Simulation summary

## Hg₂CdSe₂Cl₂ (space group Ibam), spin-restricted
GGA-PBE results
volume per atom: 31.0 Å³ per atom

## Pt₂BrCl₃ (space group P2₁)
r²SCAN+D4 results
E_form: -0.49 eV/atom

## lithium nickel oxide (LiNi₂O₄) (space group Imma)
r²SCAN+U results
magnetization M: 0.43 μ_B/atom

## GdLuSc2Al4 (space group Pmmm)
r²SCAN results
shear modulus: 41 GPa
elastic modulus (E): 104 GPa

## FeSi-type RuSi (space group P2₁3)
HSE results
theoretical direct gap E_g^dir: 0.83 eV
experiment: band gap = 0.26 eV (electrical transport)

## intermetallic Cs₂Au₄Be (space group F-43m)
r²SCAN results
volumetric mass density: 8.96 g/cc
energy above the convex hull of competing phases: -7 meV per atom
cohesive energy: 2.99 eV/atom
density of states at the Fermi level: 0.01 per eV per atom

## Sr₂Fe₃O₃Se₂ (space group Pbam)
r²SCAN results
volumetric mass density: 5.76 g/cc
energy above the convex hull of competing phases: 101 meV per atom
cohesive energy: 4.83 eV/atom

## SrAg2O4 (space group Cmmm)
r²SCAN results
volumetric mass density: 5.59 g/cc
energy above the convex hull of competing phases: 126 meV per atom
cohesive energy: 3.68 eV/atom

## beta-TiBr₃
r²SCAN+rVV10 results
volumetric mass density: 4.23 g/cc
energy above the convex hull of competing phases: -82 meV per atom
cohesive energy: 3.78 eV/atom
experiment: TiBr3 (phase not stated): cohesive energy = 3.41 eV per atom (heats of formation); TiBr3 (rhombohedral, R-3): density = 4.24 g/cm³ (X-ray diffraction)

## cesium manganese iodide (CsMnI₃) (space group P6₃/mmc)
r²SCAN+rVV10 results
degree of spin polarisation of a current flowing in the best direction: 0.0 %
largest altermagnetic band splitting: 0.00 eV
mean altermagnetic band splitting: 0.000 eV
E(lowest non-altermagnetic order) − E(lowest altermagnetic order): -0.8 meV per magnetic atom

## dysprosium scandium sulfide (Dy₂ScS₃) (space group I4/mmm), temperature: 1200
PET-OMat, by classical dynamics at 300 K results
linear expansion coefficient α at 300 K from uMLIP molecular dynamics: 14.5 ×10⁻⁶ K⁻¹

## magnesium nickel iron oxide (MgNiFe₄O₈) (space group C2/m)
r²SCAN+U results
theoretical direct gap E_g^dir: 2.33 eV
experiment: MgNiFe4O8 (alloy, Fd-3m): band gap = 1.92 eV (nanostructure, UV-visible spectroscopy)

## thallium mercury hafnium selenide (Tl₂HgHfSe₄) (space group I-42m)
r²SCAN+rVV10 results
E_form: -0.77 eV/atom

## BiSeI (space group Pnma)
r²SCAN+rVV10 results
bulk modulus B_0: 21 GPa

## SrSiF₆ (space group R-3m)
PBE0 results
theoretical electronic band gap: 10.71 eV

## calcium niobium oxide (CaNb₂O₄) (space group Pmc2₁), start: r²SCAN
G₀W₀@r²SCAN results
lowest direct QP gap from one-shot GW starting from r2SCAN: 2.20 eV
difference between the direct and fundamental band gaps (G0W0 from r2SCAN): 0.27 eV

## V2OSe2 (space group I4/mmm)
HSE results
theoretical direct gap E_g^dir: 0.79 eV

## rubidium lithium tungsten oxide (RbLiWO₄) (space group Cc)
r²SCAN results
volume per atom: 18.1 Å³ per atom

## bismuth magnesium gallium sulfide (BiMg₂GaS₅) (space group P3m1), gap: HSE06, wavelength: 500, thickness: 500
r²SCAN with independent particles and HSE06's gap, where absorption reaches 1 per μm results
remark: by direct transitions alone, 0.44 eV above the indirect gap
photon energy at which the absorption coefficient reaches 1 μm⁻¹: 2.19 eV

## sodium titanium oxide (Na₅Ti₃O₈) (space group R-3m)
r²SCAN+rVV10 results
remark: the magnetic order is undecided
largest atomic magnetic moment: 0.23 Bohr magnetons
net magnetization: 0.00 T
unsigned degree of spin polarisation at E_F: 0.0 %
energy advantage of parallel spin alignment over the best alternative arrangement: 0.0 meV per magnetic atom

## lithium beryllium phosphide (Li₂BeP₂) (space group P-42₁m)
r²SCAN results
E_form: -0.56 eV/atom

## ZrSe₂S (space group P2₁/m)
diffusion Monte Carlo on cohesion (with LDA's fixed nodes, against r²SCAN+rVV10) results
DMC correction to the cohesive energy: -0.20 eV/atom

## intermetallic Zr₃FeOs₅ (space group R-3m)
GGA-PBE results
volumetric mass density: 14.28 g/cc
energy above the convex hull of competing phases: 10 meV per atom
cohesive energy: 7.65 eV/atom
density of states at the Fermi level: 0.92 per eV per atom

## strontium nickel tantalum oxide (Sr₄NiTaO₈) (space group Cmcm)
r²SCAN+U results
volumetric mass density: 6.18 g/cc
energy above the convex hull of competing phases: -13 meV per atom

## intermetallic V₃Co (space group Pm-3n)
GGA-PBE results
volumetric mass density: 7.01 g/cc
energy above the convex hull of competing phases: -107 meV per atom
cohesive energy: 5.50 eV/atom
density of states at the Fermi level: 0.61 per eV per atom

## calcium vanadium nitride (Ca₂VN₃) (space group Cmc2₁)
GGA-PBE results
volumetric mass density: 3.14 g/cc
energy above the convex hull of competing phases: 37 meV per atom
cohesive energy: 5.32 eV/atom

## Cs3Bi2Br9 (space group P-3m1)
GGA-PBE results
theoretical electronic band gap: 2.61 eV
experiment: optical gap = 2.6 eV (trigonal layered perovskite derivative, powder, UV-vis diffuse reflectance)

## parkerite (Ni₃Bi₂S₂)
r²SCAN results
magnetization M: 0.00 μ_B/atom

## intermetallic CsAu (space group C2/c)
r²SCAN results
volume per atom: 39.8 Å³ per atom
experiment: CsAu (Pm-3m): volume = 38.71 Å³/atom (diffraction)

## grattarolaite (Fe₃O₃(PO₄)) (space group R3m)
GGA-PBE results
volumetric mass density: 3.97 g/cc
energy above the convex hull of competing phases: -4 meV per atom
cohesive energy: 5.21 eV/atom
experiment: density = 4.06 g/cm³ (single crystal, 298 K, X-ray diffraction)

## magnesium nickel rhenium oxide (Mg₂NiReO₆) (space group R3)
r²SCAN+U+rVV10 results
largest atomic magnetic moment: 1.64 Bohr magnetons
net magnetization: 0.00 T

## sodium gold sulfide (NaAuS₂) (space group Amm2), spin-restricted
HSE results
theoretical electronic band gap: 1.09 eV